{"formula": "Bi₄Pd₃", "sg": "C2/m", "xc": "r²SCAN", "total magnetic moment per atom [Bohr magnetons per atom]": 0.00}
{"formula": "SSe₂", "sg": "C2", "xc": "r²SCAN", "modulus of rigidity [GPa]": 7, "E [GPa]": 18}
{"formula": "Al₂Nb₃Si₂U₂", "sg": "Pnma", "xc": "r²SCAN", "average volume per atom [A^3/atom]": 18.9}
{"formula": "IIrSb", "sg": "P3̄m1", "xc": "r2SCAN+rVV10", "enthalpy of formation [eV/atom]": -0.17}
{"formula": "O₆SW", "sg": "P2₁/c", "xc": "HSE06+D3", "enthalpy of formation [eV/atom]": -1.61}
{"formula": "ordered RbSn₀.₂₅Ge₀.₂₅Si₀.₅", "sg": "I4̄", "xc": "r2SCAN+rVV10", "total magnetic moment per atom [Bohr magnetons per atom]": 0.00}
{"formula": "La3Te3S", "sg": "R3c", "case": "(11-20) surface", "xc": "r2SCAN+rVV10", "work function φ [eV]": 3.78}
{"formula": "AcVO4", "sg": "Cmce", "case": "Si on V's site", "xc": "derived from HSE06, and from the study of a defect (r2SCAN, against HSE06's band edges, with one trapped carrier's self-interaction removed)", "distance from the dopant's acceptor transition level to the nearer of the VBM and CBM [eV]": 1.84}
{"formula": "Al₃W (101̄) surface", "sg": "C2/m", "xc": "r²SCAN", "surface energy σ [J/m2]": 1.40}
{"formula": "AuCu₂O₄ (131̄) surface", "sg": "C2/c", "xc": "r2SCAN+U+rVV10", "surface energy σ [J/m2]": 1.44}
{"formula": "Rb₃S₃₂Ta₃W₁₃", "sg": "P6̄", "xc": "r²SCAN", "D_calc [g/cm^3]": 5.59, "decomposition energy ΔEd (compound minus competing phases) [meV atom⁻¹]": -39, "cohesive energy (E_coh) [eV/atom]": 5.47}
{"formula": "BiScSnO6", "sg": "P2/c", "xc": "r2SCAN+rVV10", "calculated VBM–CBM gap [eV]": 1.48}
{"formula": "BaPt4Ge12", "sg": "Im-3", "case": "no spin", "xc": "r²SCAN", "average volume per atom [A^3/atom]": 19.5}
{"formula": "Ir5Cd2SiB2", "sg": "P4/mbm", "xc": "r²SCAN", "total magnetic moment per atom [Bohr magnetons per atom]": 0.00}
{"formula": "Ac₂O₅Ti", "sg": "Pna2₁", "xc": "r²SCAN", "calculated VBM–CBM gap [eV]": 4.20}
{"formula": "LiB32N32", "sg": "P-3m1", "xc": "r2SCAN+rVV10", "D_calc [g/cm^3]": 2.35, "decomposition energy ΔEd (compound minus competing phases) [meV atom⁻¹]": 22, "cohesive energy (E_coh) [eV/atom]": 6.86}
{"formula": "AlFe₃Pt₄", "sg": "P4/mmm", "xc": "r²SCAN", "largest atom-resolved magnetic moment [Bohr magnetons]": 3.33, "saturation magnetic polarisation Js [T]": 1.12, "magnitude of the spin polarization at the Fermi level [%]": 58, "energetic preference for ferromagnetism over the lowest-lying alternative ordering [meV per magnetic atom]": 30}
{"formula": "CdZn7P16", "sg": "C2", "xc": "r²SCAN", "total magnetic moment per atom [Bohr magnetons per atom]": 0.00}
{"formula": "As₂H₇Si₂", "sg": "P1̄", "xc": "the RPA on formation and cohesion (on r2SCAN's orbitals)", "remark": "from grey As", "formation energy in the random phase approximation [eV/atom]": 0.03}
{"formula": "Cd₂Li₃NbS₈Zn₂", "sg": "P4̄", "xc": "r²SCAN", "total magnetic moment per atom [Bohr magnetons per atom]": 0.00}
{"formula": "ClLiMoTe₂", "sg": "R3m", "xc": "r2SCAN+rVV10", "D_calc [g/cm^3]": 5.56, "decomposition energy ΔEd (compound minus competing phases) [meV atom⁻¹]": 81, "cohesive energy (E_coh) [eV/atom]": 3.72}
{"formula": "zinc blende boron phosphide", "sg": "F4̄3m", "xc": "r2SCAN+rVV10", "bulk modulus B0 [GPa]": 171, "experimental value": "bulk modulus = 173 GPa (zinc blende, elastic measurements)"}
{"formula": "SbZr₃ (120) surface", "sg": "P4₂/n", "xc": "r²SCAN", "surface energy σ [J/m2]": 1.52}
{"formula": "SnS (tin monosulfide)", "sg": "Pnma", "xc": "HSE06+D3", "average volume per atom [A^3/atom]": 23.1, "experimental value": "volume = 24.31 Å³/atom (diffraction)"}
{"formula": "Ca₂Fe₂N₃", "sg": "C2/m", "xc": "r²SCAN", "D_calc [g/cm^3]": 4.20, "decomposition energy ΔEd (compound minus competing phases) [meV atom⁻¹]": 6, "cohesive energy (E_coh) [eV/atom]": 4.71}
{"formula": "Sr8Bi3SbTe2", "sg": "Pm", "xc": "r2SCAN+rVV10", "total magnetic moment per atom [Bohr magnetons per atom]": 0.00}
{"formula": "Ga₄Mg₉Ni₆O₂₁", "sg": "P1̄", "xc": "HSE06", "remark": "the magnetic order is undecided", "largest atom-resolved magnetic moment [Bohr magnetons]": 1.68, "saturation magnetic polarisation Js [T]": 0.12, "energetic preference for ferromagnetism over the lowest-lying alternative ordering [meV per magnetic atom]": -21}
{"formula": "Na₃O₅Re", "sg": "P3₁21", "xc": "r²SCAN", "calculated VBM–CBM gap [eV]": 2.91}
{"formula": "Al₁₃Cu₂Ge₂Ni₁₂ (0001) surface", "sg": "P3̄m1", "case": "ISPIN = 1", "xc": "r²SCAN", "work function φ [eV]": 4.91}
{"formula": "MgIn2GeSb4", "sg": "I-42m", "xc": "HSE06", "calculated smallest valence-to-conduction band separation at the same k-point [eV]": 0.70}
{"formula": "Cd₂Mn₃O₈", "sg": "C2/m", "xc": "r2SCAN+U", "D_calc [g/cm^3]": 5.86, "decomposition energy ΔEd (compound minus competing phases) [meV atom⁻¹]": -42}
{"formula": "NaBiS₂ (sodium bismuth sulfide)", "sg": "I4₁/amd", "xc": "HSE06 with spin-orbit coupling", "calculated VBM–CBM gap [eV]": 0.28, "experimental value": "NaBiS2 (alloy, Fm-3m): band gap = 1.4 eV (nanostructure, optical absorption)"}